First-principles data

crystal & space group & case & functional & remark & result & lab value \\
\hline
SrMg5Bi4 & P-3m1 & neutral Mg vacancy (6-fold site), 40-atom cell & r2SCAN & - & computed largest spacing between adjacent energy levels near the Fermi level 0.645 eV; computed energy of the lowest unoccupied state relative to the highest occupied state 0.000 eV & - \\
orthorhombic CuGeO3 & Pmma & - & r2SCAN-L & not the ground state & computed largest spacing between adjacent energy levels near the Fermi level 0.539 eV; computed energy of the lowest unoccupied state relative to the highest occupied state 0.539 eV & band gap 3.5 eV (orthorhombic chain germanate, optical absorption) \\
MgInAlSe₄ & I4̄ & Ge substituting for Al, 1 in 8 & r2SCAN+D3(BJ)-ATM & - & computed largest spacing between adjacent energy levels near the Fermi level 1.587 eV; computed energy of the lowest unoccupied state relative to the highest occupied state 0.349 eV & - \\
GaAlSb2 & I-42d & - & PBEsol & - & computed largest spacing between adjacent energy levels near the Fermi level 0.727 eV; computed energy of the lowest unoccupied state relative to the highest occupied state 0.727 eV & - \\
ZnTiO₃ & P1̄ & neutral O vacancy (4-fold site), 30-atom cell & r2SCANh & - & computed largest spacing between adjacent energy levels near the Fermi level 2.728 eV; computed energy of the lowest unoccupied state relative to the highest occupied state 2.728 eV & undoped ZnTiO3 (R-3): band gap 3.1 eV \\
ZrS & I4₁md & - & HISS+SOC & - & computed largest spacing between adjacent energy levels near the Fermi level 0.392 eV; computed energy of the lowest unoccupied state relative to the highest occupied state 0.392 eV & ZrS (NaCl type, Fm-3m): band gap 0 eV (a metal, no gap) \\
YAgHfS4 & Imma & - & HISS & - & computed largest spacing between adjacent energy levels near the Fermi level 2.154 eV; computed energy of the lowest unoccupied state relative to the highest occupied state 2.154 eV & - \\
ordered PtS₀.₅Se₁.₅ & - & two-dimensional crystal & GFN1-xTB (tight binding) & - & computed largest spacing between adjacent energy levels near the Fermi level 1.035 eV; computed energy of the lowest unoccupied state relative to the highest occupied state 1.035 eV & - \\
ordered Ga₀.₅Al₀.₅P₀.₇₅As₀.₂₅ & P1 & - & LAK & - & computed largest spacing between adjacent energy levels near the Fermi level 2.086 eV; computed energy of the lowest unoccupied state relative to the highest occupied state 2.086 eV & - \\
Cd₂OS & P3m1 & neutral Cd vacancy (next to 3 O and 1 S), 36-atom cell & HISS & doubtful & computed largest spacing between adjacent energy levels near the Fermi level 1.333 eV; M_tot per cell 2 μ_B & - \\
scheelite-type LuVO₄ & I4₁/a & Se substituting for O, 6.25% Se & r2SCAN & - & computed largest spacing between adjacent energy levels near the Fermi level 1.333 eV; computed energy of the lowest unoccupied state relative to the highest occupied state 1.333 eV & undoped LuVO4 (I41/amd): band gap 3.8 eV (single crystal) \\
SrSc2TiO6 & Pmn21 & - & PBEsol & - & computed largest spacing between adjacent energy levels near the Fermi level 3.162 eV; computed energy of the lowest unoccupied state relative to the highest occupied state 3.162 eV & - \\
ordered Mg₀.₃₇₅Zn₀.₆₂₅S & P3m1 & P substituting for S (site 5 of 8), 1 in 24 & HSE06 & - & computed largest spacing between adjacent energy levels near the Fermi level 2.449 eV; computed energy of the lowest unoccupied state relative to the highest occupied state 0.000 eV; M_tot per cell 1 μ_B; maximum atom-resolved spin moment 0.321 μ_B & - \\
BaNiSe2O8 & R-3 & - & HSE06 & - & computed largest spacing between adjacent energy levels near the Fermi level 5.302 eV; computed energy of the lowest unoccupied state relative to the highest occupied state 5.302 eV; maximum atom-resolved spin moment 1.781 μ_B & - \\
Na₄MoN₂O₂ & P1̄ & neutral O vacancy (4-fold site), 36-atom cell & HSE06 & - & computed largest spacing between adjacent energy levels near the Fermi level 2.480 eV; computed energy of the lowest unoccupied state relative to the highest occupied state 2.480 eV & - \\
MgCd₂Zn₃Se₆ & P3m1 & - & PBEsol0 & - & computed largest spacing between adjacent energy levels near the Fermi level 2.546 eV; computed energy of the lowest unoccupied state relative to the highest occupied state 2.546 eV & - \\
LiInI₄O₁₂ & - & two-dimensional crystal & PBEsol & - & computed largest spacing between adjacent energy levels near the Fermi level 3.161 eV; computed energy of the lowest unoccupied state relative to the highest occupied state 3.161 eV & - \\
TeO₃ & R3̄c & W substituting for Te, 1 in 8 & mBJ & - & computed largest spacing between adjacent energy levels near the Fermi level 2.961 eV; computed energy of the lowest unoccupied state relative to the highest occupied state 2.961 eV & undoped TeO3 (R-3c): optical gap 3.1 eV (at an unstated temperature, by diffuse reflectance) \\
ordered In₀.₄Ga₀.₄Al₀.₂N & Cm & neutral O interstitial, 30-atom cell & r2SCAN & - & computed largest spacing between adjacent energy levels near the Fermi level 1.280 eV; computed energy of the lowest unoccupied state relative to the highest occupied state 1.280 eV & - \\
rhombohedral Bi₂Te₃ & R3̄m & Ta substituting for Bi, 1 in 14 & HSE06 & - & computed largest spacing between adjacent energy levels near the Fermi level 0.512 eV; M_tot per cell 2 μ_B; maximum atom-resolved spin moment 1.257 μ_B & undoped Bi2Te3 (tellurobismuthite, R-3m): band gap 0.15 eV \\
argutite (GeO₂) & - & - & HSE06 & - & computed largest spacing between adjacent energy levels near the Fermi level 3.698 eV; computed energy of the lowest unoccupied state relative to the highest occupied state 3.698 eV & optical gap 5.35 eV (rutile, direct-allowed transition) \\
Pb6Sn2Se3Te5 & Amm2 & neutral Se-on-Pb antisite (next to 5 Se and 1 Te), 32-atom cell & LAK & - & computed largest spacing between adjacent energy levels near the Fermi level 0.464 eV; computed energy of the lowest unoccupied state relative to the highest occupied state 0.000 eV & - \\
PtS2 & - & Fe substituting for Pt in a sheet, 8.33% Fe & HSEsol & doubtful: the cells may be in different spin or electronic states, so their differences needn't come from the stated change & computed largest spacing between adjacent energy levels near the Fermi level 1.885 eV; computed energy of the lowest unoccupied state relative to the highest occupied state 1.885 eV & - \\
wurtz-stannite Cu₂CdSnS₄ & - & Hg substituting for Cd, 1 in 4 & PBE0 & - & computed largest spacing between adjacent energy levels near the Fermi level 1.837 eV; computed energy of the lowest unoccupied state relative to the highest occupied state 1.837 eV & undoped Cu2CdSnS4 (tetragonal, I-42m): band gap 1.4 eV \\